Computed values

r²SCAN+U run on MnFe2O4 (space group C2/m) (remark: the magnetic order is undecided) finished: magnetization M = 0.36 μB per atom [measured: MnFe2O4 (Fd-3m): saturation moment per atom 0.71 μB]
DFT (r2SCAN) run on WC-type tantalum nitride, non-spin-polarized finished: volume per atom = 10.8 Å³/atom [measured: TaN (P-6m2): volume 10.78 Å³/atom (diffraction)]